At the PET-OMAD-S (machine-learned potential) level, PbGeSTe [Pmm2] (on the lattice of PbSnSTe) (remark: without LO-TO splitting) shows a highest phonon wavenumber at q = 0 (without LO–TO splitting) of 162 cm⁻¹.

According to TPSS, NbW2CN2 [#187] has a density of states within about 0.2 eV of the Fermi energy of 0.291 states/eV per atom.

According to HSE06@PBE, Mg3Zn5O8 [#6] has a calculated band gap of 3.3 eV.

At the DFT (PBE) level, NiW [#123] (remark: without LO-TO splitting) shows a highest phonon wavenumber at q = 0 (without LO–TO splitting) of 223 cm⁻¹.

At the DFT (LDA) level, Re2Se3Te [#156] (using the W2Se3Te cell parameters) shows a density of states within about 0.2 eV of the Fermi energy of 0.867 states/eV per atom and a max. atomic spin moment ms of 0.000 μ_B.

At the DFT (PBE) level, CrMnP2 [#164] shows a calculated density of 5.654 g cm⁻³, a ⟨dNN⟩ of 2.314 angstrom, a unit-cell edge length a of 3.144 angstrom, a cell length c of 5.793 angstrom and a mean P-site bond distance (CN = 6) of 2.322 angstrom.

According to hybrid DFT (HSE06), Li3LaPBi [#156] has a calculated band gap of 0.4 eV.

At the DFT (PBEsol) level, TiTaNbN3 [#156] (at 10 gigapascals) shows a density of states within about 0.2 eV of the Fermi energy of 0.397 states/eV per atom.

At the DFT (PBE) level, GeSi3O8 [C2] (+4.5% biaxial strain in the (001) plane) shows a maximum distance from Si to its first-shell neighbors of 1.650 angstrom and a (001) out-of-plane strain of 0.093 %.

According to HSE06+D3(BJ)-ATM, In2GaAlS6 [#146] (R3 ordered phase, 12% dissimilar pairs) has a calculated band gap of 2.0 eV.

According to GW (G0W0 from PBE), ZrO2 [P42/nmc] (-1.5% biaxial strain in the (001) plane) has a calculated minimum vertical band gap of 5.795 eV. As measured, ZrO2 (tetragonal, P42/nmc) has a smallest direct gap of 5.87 eV (film, nanostructure, 5 nm layers in Al2O3 nanolaminate, Al2O3 absorption subtracted, optical transmission and reflection).

According to DFT (PBEsol), NbMo3N4 [#164] has a density of states within about 0.4 eV of the Fermi energy of 0.450 states/eV per atom.

At the DFT (r2SCAN) level, ramsdellite MnO2 shows a max. atomic spin moment ms of 2.778 μ_B. Measurements on MnO2 (P42/mnm) find an ordered moment of 2.34 μB (for Mn).

At the DFT (PBEsol) level, ZrGeO4 [#65] shows a static εr of 24.

At the PBE+D3(BJ) level, Ga2AlNP2 [#44] shows a minimum optical phonon frequency ω_min at the Γ point (imaginary modes negative) of 84.94 cm⁻¹.

According to vdW-DF2, SrPbSn2O6 [#121] has an electron effective mass m* of 0.42 mₑ.

At the CHGNet 0.3.0 (machine-learned potential) level, GdCuSb2 [#129] shows a volume of 23 Å^3/atom.

According to GW (G0W0 from PBEsol), MgAl2SiO6 [#164] (-3% equibiaxial strain in (0001)) has a calculated band gap of 5.1 eV.

At the DFT (r2SCAN) level, a 2D sheet of InSe shows a VBM depth below vacuum of 6.2 eV.

According to PET-OMAD-S (machine-learned potential), Li2HfO3 [#12] (+2% equibiaxial strain in (001)) has an energy difference ΔE with respect to the unstrained lattice of 8.129 meV per atom and a mean in-plane stress (negative in compression) of 5.936 GPa.

According to DFT (PBEsol), ZrSiO4 [#166] (remark: doubtful: the cell is unstable against strain in DFT) has a c11 of 265.0 GPa, a c12 of 243.7 GPa, a c13 of 232.3 GPa, a c33 of 329.1 GPa and a c44 of 206.9 GPa.

According to DFT (PBE), Pb2HfRuO6 [P4/mmm] has an E_form of -1.7 eV atom⁻¹.

At the revPBE level, KSnAs [P63/mmc] (remark: doubtful: it includes the strain energy of another functional's geometry) shows an E_form of -0.2 eV atom⁻¹.

At the SevenNet-l3i5 (machine-learned potential) level, Hf2ZrC3 [#69] shows a volume of 13 Å^3/atom.

At the DFT (PBEsol) level, WMoN2 [#25] (+4.5% biaxial strain in (010), no Poisson relaxation) shows a density of states at the Fermi level of 0.620 states/eV per atom and an average electron speed at the Fermi level of 4.518 10⁵ m/s.

According to rev-vdW-DF2, SiGe5 [#119] (at 3 gigapascals) has a calculated band gap of 0.4 eV.

At the revTPSS level, CoNi [#221] (remark: doubtful: it includes the strain energy of another functional's geometry) shows an E_form of 0.2 eV atom⁻¹.

According to DFT (r2SCAN), a 2D sheet of AlBSb2 has a minimum optical phonon frequency ω_min at the Γ point (imaginary modes negative) of -105.0 cm⁻¹.

According to DFT (PBE), WNbMo2 [Fm-3m] has a minimum optical phonon frequency ω_min at the Γ point (imaginary modes negative) of 180.4 cm⁻¹.

According to DFT (r2SCAN), In2LiGe [#216] (remark: doubtful) has a density of states within about 0.2 eV of the Fermi energy of 0.481 states/eV per atom and an average electron speed at the Fermi level of 8.334 10⁵ m/s.

According to PBE+D3(BJ), NbWSn2S8 [#8] (uniaxial strain ε = +1% along [100]) has a unit-cell edge length a of 12.37 angstrom, a unit cell dimension b of 6.828 angstrom, a cell length c of 6.238 angstrom, a calculated density of 5.186 g cm⁻³, a ⟨dNN⟩ of 2.444 angstrom and a shortest W–X distance (X in the first shell) of 2.360 angstrom.

At the DFT (LDA) level, In4O3 [#11] (remark: doubtful: it includes the strain energy of another functional's geometry) shows an E_form of -1.2 eV atom⁻¹.